First-principles data

When ordered Hf0.5Zr0.5 (P-6m2, #187) (under biaxial strain of +3% in the (0001) plane) is calculated with DFT (PBEsol), the density of states N(E) averaged over approximately EF ± 0.2 eV is 0.878 states/eV per atom, the average Fermi velocity is 3.239 10⁵ m/s, the strain energy per atom is 21.75 meV/atom and the avg. in-plane stress (+ = tension) is 5.047 GPa.

We ran hybrid DFT (HSE06) on ordered Hf0.25Zr0.5Ti0.25S2 (P-4m2, #115) and found that its computed E_gap is 1.2 eV.

We ran PBE+U+D3 on Cu2InAlO4 (C2/m) (-0.5% biaxial strain in the (010) plane) (remark: doubtful) and found that its directionally averaged hole effective mass (harmonic mean) is 2.551 m0.

When ordered InGa0.5Al0.5O3 (P-6m2, #187) (ε_[0001] = +0.8%, uniaxial) is calculated with DFT (PBE), the strain energy per atom is 0.405 meV/atom and the σ_uniaxial (tensile > 0) is 1.599 GPa.

We ran DFT (LDA) on NbMo3S8 (Imm2, #44) (under biaxial strain of +2.4% in the (010) plane, other dimensions fixed) (remark: doubtful) and found that its density of states N(E) averaged over approximately EF ± 0.4 eV is 0.235 states/eV per atom.

We ran DFT (r2SCAN) on Se (C2/m) (at 3 GPa) and found that its volume is 22 A^3/atom. Experimentally, Se (P21/c) at ambient pressure has a volume of 29.25 Å³/atom (150 K, diffraction).

We ran DFT (PBEsol) on Pb3Sn2ZnS6 (P4mm, #99) (at a pressure of 0.5 GPa) and found that its volume is 24 A^3/atom.

When CaCdF4 (P4/mmm) is calculated with DFT (PBE), the min. optical phonon freq. at Γ (imag. as negative) is 106.3 1/cm, the mean high-frequency relative permittivity is 2.506, the static refractive index n(0) averaged over directions is 1.583 and the birefringence (ne − no) is -0.003.

When Al3B3N5As (Amm2, #38) is calculated with PET-MAD-S 1.6 (machine-learned potential) (remark: doubtful: it includes the strain energy of another functional's geometry), the formation energy per atom is -0.6 eV/atom.

We ran DFT (PBEsol) on σ-Ni2P2O7 (under biaxial strain of +2% in the (001) plane, other dimensions fixed) (remark: not the ground state) and found that its average nearest-neighbor distance is 1.630 Å, its shortest O–neighbor distance in the first coordination shell is 1.540 Å and its maximum first-shell O–neighbour separation r_max is 1.573 Å.

We ran DFT (PBEsol) on NbTi3C4 (Pmmm) (+1.2% biaxial strain in the (001) plane) and found that its strain energy per atom is 4.859 meV/atom and its avg. in-plane stress (+ = tension) is 7.144 GPa.

We ran GFN1-xTB (tight binding) on ordered Sn0.375Si0.625 (P-43m, #215) (ε_[111] = -1.2%, uniaxial) and found that its strain energy per atom is 0.936 meV/atom and its σ_uniaxial (tensile > 0) is -0.979 GPa.